Computed values

In experiments on VO2 (P21/c), the work function is 4.81 eV. DFT (PBE) predicts that the (100) surface of rutile VO2 (P42/mnm) (11.5 Å film) has a WF of 5.78 eV.
PBEsol+D3(BJ) predicts that a (11-20) slab of Ga₃NAs₂ (P3m1) (5.6 Å film) has an E_vac − E_CBM of 4.46 eV.
DFT-LDA gives ordered PdSi₀.₂₅Ge₀.₇₅ (I4mm) a calculated VBM–CBM gap of 0.00 eV.
DFT (PBEsol) predicts that the (001) surface of rock-salt ScN (Fm-3m) (11.2 Å film) has a mean NN distance of 2.188 Å, a z_max − z_min of the slab's atomic positions of 8.846 Å and a separation of the closest pair of atoms of 2.166 Å.
DFT (PBEsol) gives a (11-20) slab of Sn₂GeSeTe₂ (P3m1) (6.5 Å film) an E_vac − E_VBM of 4.78 eV.
DFT-LDA predicts that a (100) slab of Ti₂CO₂ (I-4m2) (8.2 Å film) has an E_vac − E_CBM of 4.30 eV.
Experimentally, Cd0.2Zn0.8Se (alloy, zincblende, F-43m) has a band gap of 2.37 eV (film, 300 K, spectroscopic ellipsometry). DFT (PBE) gives a (11-20) slab of ordered Cd₀.₂Zn₀.₈Se (R3m) (8.1 Å film) a calculated VBM–CBM gap of 1.87 eV.
DFT (PBE) predicts that a neutral niobium vacancy (V_{Nb}) in HfNbCN (R3m) (28-atom cell) has an electronic DOS in a window of about ±0.4 eV centered on the Fermi energy of 0.264 states/eV per atom.
DFT (PBEsol) predicts that a neutral hafnium vacancy (V_{Hf}) in Ti₂HfCN₂ (P-3m1) (24-atom cell) has an electronic DOS in a window of about ±0.4 eV centered on the Fermi energy of 0.205 states/eV per atom.
r2SCAN meta-GGA predicts that the (100) surface of Zn4Se2TeS (I-42m) (14.2 Å film) has a surface energy per unit area of 0.90 J/m2.
DFT (PBE) gives a neutral bromine vacancy (V_{Br}) in ordered Rb₀.₅K₀.₅Br₀.₅I₀.₅ (P4/mmm) (32-atom cell) an average outward movement of the atoms coordinating the defect site of 0.100 Å and a maximum change in position of a host atom of 0.230 Å.
DFT (PBE) gives a neutral germanium vacancy (V_{Ge}) (next to 2 Ge and 2 Si) in SnSi₂Ge₃ (Imm2) (30-atom cell) an average outward movement of the atoms coordinating the defect site of -0.289 Å and a maximum change in position of a host atom of 0.468 Å.
DFT (PBE) gives ordered Ba₀.₅Sr₀.₅Pd₂As₂ (C2/m) an electronic DOS in a window of about ±0.4 eV centered on the Fermi energy of 0.461 states/eV per atom.
Experiment gives bulk LaCoO3 (perovskite, R-3c) a band gap of 0.8 eV (approximate value). r2SCAN meta-GGA gives a (11-20) slab of LaCoO₃ (R-3c) (5.4 Å film) a calculated VBM–CBM gap of 0.48 eV.
r²SCAN+D3(BJ)-ATM predicts that a (11-20) slab of LiGeSi (R3m) (7.7 Å film) has a calculated VBM–CBM gap of 0.00 eV.
DFT (PBEsol) predicts that a (0001) slab of Li₃Ag (P6₃/mmc) (4.6 Å film) has a mean NN distance of 2.629 Å, a z_max − z_min of the slab's atomic positions of 2.380 Å and a separation of the closest pair of atoms of 2.629 Å.